With SevenNet-l3i5 (machine-learned potential), we obtain for SnGePbSiO8 in Imm2 a G_VRH of 88.84 GPa, an E_Hill of 228.5 GPa, a Voigt-Reuss-Hill Poisson ratio ν_VRH of 0.286, an aggregate compressional wave velocity VP of 6.545 km s⁻¹, a polycrystalline transverse sound velocity of 3.582 km s⁻¹ and a ΘD (elastic) of 533.3 K. Calculations on Mg2HgTe3 in Imm2 with PET-OMat-S (machine-learned potential) yield a G_VRH of 11.22 GPa, an E_Hill of 30.36 GPa, a Voigt-Reuss-Hill Poisson ratio ν_VRH of 0.353, an aggregate compressional wave velocity VP of 3.159 km s⁻¹, a polycrystalline transverse sound velocity of 1.504 km s⁻¹ and a ΘD (elastic) of 153.6 K. Calculations on ordered InTe0.25Se0.25S0.5 in P3m1 with PET-OMat-S+D3(BJ) (machine-learned potential) yield a G_VRH of 14.73 GPa, an E_Hill of 37.64 GPa, a single-crystal elastic constant C11 of 61.91 GPa, a single-crystal elastic constant C12 of 23.28 GPa, a single-crystal elastic constant C13 of 14.34 GPa and a single-crystal elastic constant C33 of 37.07 GPa. Calculations on NiCo2TiAl2 in P-4m2 with SevenNet-0 (machine-learned potential) yield a G_VRH of 37.57 GPa, an E_Hill of 102.3 GPa, a single-crystal elastic constant C11 of 163.5 GPa, a single-crystal elastic constant C12 of 78.48 GPa, a single-crystal elastic constant C13 of 121.7 GPa and a single-crystal elastic constant C33 of 150.3 GPa. Calculations on ordered InAs0.75P0.25 in P-43m with MACE-MPA-0 (machine-learned potential) yield a G_VRH of 22.53 GPa, an E_Hill of 59.68 GPa, a single-crystal elastic constant C11 of 74.22 GPa, a single-crystal elastic constant C12 of 48.02 GPa, a single-crystal elastic constant C44 of 32.38 GPa and a Voigt-Reuss-Hill Poisson ratio ν_VRH of 0.325. With vdW-DF2, we obtain for 2H-CuGaO2 in P63/mmc a G_VRH of 47.09 GPa, an E_Hill of 124.7 GPa, a single-crystal elastic constant C11 of 176.8 GPa, a single-crystal elastic constant C12 of 64.65 GPa and a single-crystal elastic constant C13 of 67.18 GPa. Calculations on ordered Sn0.2Si0.8 in C2/m with DFT (PBEsol) yield a G_VRH of 49.63 GPa, an E_Hill of 123.1 GPa, a Voigt-Reuss-Hill Poisson ratio ν_VRH of 0.240, a hardness (Vickers, empirical estimate) of 7.495 GPa and an aggregate compressional wave velocity VP of 6.522 km s⁻¹. With PET-OMat-S (machine-learned potential), we obtain for RuFe3Si4 in R3 a G_VRH of 117.7 GPa, an E_Hill of 297.4 GPa, a single-crystal elastic constant C11 of 367.2 GPa, a single-crystal elastic constant C12 of 128.0 GPa, a single-crystal elastic constant C13 of 122.5 GPa and a single-crystal elastic constant C33 of 402.4 GPa. With PET-OMat-S (machine-learned potential), we obtain for PtNi4Si10 in Immm a G_VRH of 35.68 GPa, an E_Hill of 99.17 GPa, a Voigt-Reuss-Hill Poisson ratio ν_VRH of 0.390, an aggregate compressional wave velocity VP of 5.912 km s⁻¹, a polycrystalline transverse sound velocity of 2.515 km s⁻¹ and a ΘD (elastic) of 351.6 K. With SevenNet-l3i5 (machine-learned potential), we obtain for AlPb2TaO6 in Pmm2 a G_VRH of 94.79 GPa, an E_Hill of 239.9 GPa, a Voigt-Reuss-Hill Poisson ratio ν_VRH of 0.265, an aggregate compressional wave velocity VP of 5.595 km s⁻¹, a polycrystalline transverse sound velocity of 3.163 km s⁻¹ and a ΘD (elastic) of 450.2 K. With DFT (PBEsol), we obtain for rock-salt ScN in Fm-3m a G_VRH of 167.0 GPa, an E_Hill of 397.5 GPa, a single-crystal elastic constant C11 of 428.6 GPa, a single-crystal elastic constant C12 of 106.4 GPa, a single-crystal elastic constant C44 of 171.0 GPa and a Voigt-Reuss-Hill Poisson ratio ν_VRH of 0.190. Calculations on MgCu2ZrO4 in P-6m2 with rigid-ion Morse (force field) yield a G_VRH of 42.84 GPa, an E_Hill of 116.9 GPa, a single-crystal elastic constant C11 of 219.8 GPa, a single-crystal elastic constant C12 of 181.8 GPa, a single-crystal elastic constant C13 of 62.96 GPa and a single-crystal elastic constant C33 of 248.0 GPa. With SevenNet-l3i5 (machine-learned potential), we obtain for CoCu in R-3m a G_VRH of 69.98 GPa, an E_Hill of 188.1 GPa, an energy difference ΔE with respect to the P2/m phase of 28.14 meV/atom, a Voigt-Reuss-Hill Poisson ratio ν_VRH of 0.344, an aggregate compressional wave velocity VP of 5.763 km s⁻¹ and a polycrystalline transverse sound velocity of 2.809 km s⁻¹. Calculations on GaBP2 in R3m (on the lattice of AlBP2) with DFT (PBEsol) yield a G_VRH of 79.30 GPa, an E_Hill of 189.8 GPa, a single-crystal elastic constant C11 of 207.2 GPa, a single-crystal elastic constant C12 of 47.81 GPa and a single-crystal elastic constant C13 of 41.87 GPa. With PET-OMat-S+D3(BJ) (machine-learned potential), we obtain for MgCaCl2Br2 in Cm a G_VRH of 9.71 GPa and an E_Hill of 24.77 GPa. Calculations on BCT-zinc monoxide with DFT (LDA) yield a G_VRH of 34.50 GPa, an E_Hill of 95.94 GPa, a single-crystal elastic constant C11 of 166.0 GPa, a single-crystal elastic constant C12 of 116.1 GPa and a single-crystal elastic constant C13 of 135.6 GPa. When ZnO (P63mc) is measured, the Young's modulus is 123 GPa. When ZnO (zincite, P63mc) is measured, the shear modulus is 44.2 GPa (polycrystal, 298 K, 99% dense, ultrasonic interferometry). With DFT (PBE), we obtain for Ga4PAsSb2 in Pm a G_VRH of 34.89 GPa, an E_Hill of 86.03 GPa, a Voigt-Reuss-Hill Poisson ratio ν_VRH of 0.233, a hardness (Vickers, empirical estimate) of 5.268 GPa, an aggregate compressional wave velocity VP of 4.463 km s⁻¹ and a polycrystalline transverse sound velocity of 2.633 km s⁻¹. With PET-OMat-S (machine-learned potential), we obtain for TiAgAl2 in R3m a G_VRH of 36.34 GPa, an E_Hill of 96.37 GPa, a single-crystal elastic constant C11 of 140.9 GPa, a single-crystal elastic constant C12 of 88.95 GPa, a single-crystal elastic constant C13 of 40.37 GPa and a single-crystal elastic constant C33 of 209.3 GPa. With PET-OMat-S (machine-learned potential), we obtain for WGa4 in Immm a G_VRH of 39.84 GPa and an E_Hill of 106.5 GPa. Calculations on Rb2PdC2 in P-3m1 with DFT (PBE) yield a G_VRH of 13.40 GPa, an E_Hill of 35.13 GPa, a single-crystal elastic constant C11 of 32.93 GPa, a single-crystal elastic constant C12 of 15.13 GPa and a single-crystal elastic constant C13 of 9.03 GPa. Calculations on Sr2PbTiO6 in P4/mmm with MACE-MPA-0 (machine-learned potential) yield a G_VRH of 73.83 GPa, an E_Hill of 186.5 GPa, a single-crystal elastic constant C11 of 250.9 GPa, a single-crystal elastic constant C12 of 70.74 GPa, a single-crystal elastic constant C13 of 70.17 GPa and a single-crystal elastic constant C33 of 254.8 GPa. With SevenNet-l3i5 (machine-learned potential), we obtain for beta-cobalt metal a G_VRH of 63.02 GPa, an E_Hill of 156.1 GPa, a single-crystal elastic constant C11 of 131.9 GPa, a single-crystal elastic constant C12 of 83.32 GPa, a single-crystal elastic constant C44 of 116.8 GPa and a Voigt-Reuss-Hill Poisson ratio ν_VRH of 0.238. Experimentally, it has a Young's modulus of 199.7 GPa (β (fcc), 298 K), a C11 of 225 GPa (298 K), a C12 of 160 GPa (298 K), a C44 of 92 GPa (298 K) and a Poisson's ratio of 0.337 (β (fcc), 298 K). Experimentally, Co (P63/mmc) has a shear modulus of 76.532 GPa. Calculations on La4InSnGe4 in P4/m with SevenNet-0 (machine-learned potential) yield a G_VRH of 16.85 GPa, an E_Hill of 46.06 GPa, a single-crystal elastic constant C11 of 69.72 GPa, a single-crystal elastic constant C12 of 50.29 GPa, a single-crystal elastic constant C13 of 49.54 GPa and a single-crystal elastic constant C33 of 83.77 GPa. Calculations on ScIn2GaO6 in R3 with MACE-MPA-0 (machine-learned potential) yield a G_VRH of 67.87 GPa, an E_Hill of 178.6 GPa, a single-crystal elastic constant C11 of 275.7 GPa, a single-crystal elastic constant C12 of 138.8 GPa, a single-crystal elastic constant C13 of 101.3 GPa and a single-crystal elastic constant C33 of 231.7 GPa. Calculations on MgZn4O5 in C2/m with DFT (PBEsol) yield a G_VRH of 76.44 GPa, an E_Hill of 200.9 GPa, a Voigt-Reuss-Hill Poisson ratio ν_VRH of 0.314, an aggregate compressional wave velocity VP of 6.689 km s⁻¹ and a polycrystalline transverse sound velocity of 3.482 km s⁻¹. With DFT (LDA), we obtain for Cd2SeTe in P-4m2 a G_VRH of 14.49 GPa, an E_Hill of 39.90 GPa, a single-crystal elastic constant C11 of 78.81 GPa, a single-crystal elastic constant C12 of 36.09 GPa and a single-crystal elastic constant C13 of 48.17 GPa. Calculations on ordered Sc0.5In0.25Al0.25N in Cmmm with PET-OMat-S (machine-learned potential) yield a G_VRH of 131.7 GPa and an E_Hill of 321.9 GPa. Calculations on KMnAs in P4/nmm with DFT (r2SCAN) yield a G_VRH of 20.86 GPa, an E_Hill of 50.76 GPa, a largest atomic spin magnetic moment of 4.033 μB, a Voigt-Reuss-Hill Poisson ratio ν_VRH of 0.216 and an aggregate compressional wave velocity VP of 3.904 km s⁻¹. In experiments on KMnAs (P4/nmm), the ordered moment is 4.03 μB (powder, for Mn, 14 K, neutron diffraction). With MACE-MPA-0 (machine-learned potential), we obtain for ordered Si0.5Sn0.5 in P63mc a G_VRH of 26.74 GPa, an E_Hill of 70.71 GPa, a single-crystal elastic constant C11 of 101.2 GPa, a single-crystal elastic constant C12 of 52.46 GPa, a single-crystal elastic constant C13 of 42.83 GPa and a single-crystal elastic constant C33 of 117.7 GPa. With SevenNet-l3i5 (machine-learned potential), we obtain for Mn2CoO3 in P-3m1 a G_VRH of 55.23 GPa, an E_Hill of 146.4 GPa, a single-crystal elastic constant C11 of 208.6 GPa, a single-crystal elastic constant C12 of 100.8 GPa, a single-crystal elastic constant C13 of 101.6 GPa and a single-crystal elastic constant C33 of 236.7 GPa. With rev-vdW-DF2, we obtain for 1T-SnSe2 in P-3m1 a G_VRH of 18.10 GPa, an E_Hill of 45.73 GPa, a single-crystal elastic constant C11 of 97.77 GPa, a single-crystal elastic constant C12 of 27.52 GPa and a single-crystal elastic constant C13 of 17.09 GPa. With DFT (PBE), we obtain for ordered ScGa0.5Al0.5O3 in R3 (on the lattice of Sc2InAlO6) a G_VRH of 51.96 GPa, an E_Hill of 133.3 GPa, a single-crystal elastic constant C11 of 239.6 GPa, a single-crystal elastic constant C12 of 99.77 GPa and a single-crystal elastic constant C13 of 27.81 GPa.